## As2SSe2 (space group #166)
r2SCAN+D3(BJ) results
volume: 22.0 Å³/atom

## MgPb2ZnS4 (space group I-4), at 1 GPa
PET-OMAD-S (machine-learned potential) results
volume: 22.9 Å³/atom

## ScRuSn5 (space group #123)
HSE06 hybrid DFT results
volume: 22.6 Å³/atom

## C8H19AlCl2N2 (space group #4)
SevenNet-l3i5+D3(BJ) (machine-learned potential) results
volume: 9.3 Å³/atom
expt.: volume = 9.81 Å³/atom (100 K, diffraction)

## Al4ZrGeSe10 (space group #38)
SevenNet-0 (machine-learned potential) results
volume: 25.1 Å³/atom

## Ti2RuNiBi2 (space group #122)
PET-MAD-S 1.6 (machine-learned potential) results
volume: 19.2 Å³/atom

## P2S2Se (space group #71)
DFT (PBEsol) results
volume: 18.0 Å³/atom

## CuCd2AlTe4 (space group #121)
PET-MAD-S 1.6 (machine-learned potential) results
volume: 31.1 Å³/atom

## SrCa2MoN4 (space group #31), under 2 GPa pressure
N12 results
volume: 16.6 Å³/atom

## V4W5 (space group #139)
r2SCAN meta-GGA results
volume: 14.7 Å³/atom

## Sr3TiSiO7 (space group #107)
HSE06 hybrid DFT results
volume: 12.0 Å³/atom

## Hf3TiRh4Si4 (space group #9)
PET-OMAD-S (machine-learned potential) results
volume: 15.1 Å³/atom